{"compound": "InGaN2", "space_group": "P63mc", "system": "at 4 GPa", "method": "PBE", "atomic volume [A^3/atom]": 12.7}
{"compound": "TiMo3S8", "space_group": "No. 187", "method": "rev-vdW-DF2", "remark": "doubtful: the average over energy may be far from the value at the Fermi level itself, and can even change the other way", "near-Fermi-level density of states (DOS, window half-width ≈ 0.4 eV) [states/eV per atom]": 0.133}
{"compound": "AlB2N3", "space_group": "No. 42", "system": "at 3 GPa", "method": "GW (G₀W₀@PBE)", "computed E_gap [eV]": 3.86}
{"compound": "LiFePO4", "space_group": "Pnma", "system": "-0.5% biaxial strain in the (001) plane", "method": "LAK", "magnetic moment per atom [Bohr magnetons per atom]": 0.57, "lab value": "unstrained LiFePO4 (orthorhombic olivine, Pnma): saturation moment per atom = 0.6286 μB (single crystal, in a saturating field, 5 K, pulsed-field magnetization)"}
{"compound": "bromellite (beryllia)", "system": "+1.6% uniaxial strain along [0001]", "method": "PBE", "computed E_gap [eV]": 7.53, "lab value": "unstrained BeO (P63mc): band gap = 10.5 eV"}
{"compound": "ReTcB4", "space_group": "No. 12", "system": "-1.5% biaxial strain in the (001) plane", "method": "PBEsol", "first-shell Re bond distance (max.) [Å]": 2.244, "out-of-plane strain ε_⊥ for the (001) orientation [%]": 0.774}
{"compound": "Ta2NbWMo2", "space_group": "No. 35", "system": "-0.5% biaxial strain in the (100) plane", "method": "SevenNet-l3i5 (machine-learned potential)", "atomic volume [A^3/atom]": 17.0}
{"compound": "Ba2ZrPbO6", "space_group": "No. 225", "system": "+1.5% biaxial strain in the (111) plane, other dimensions held", "method": "r2SCAN", "electron effective mass m* [m_0]": 0.37}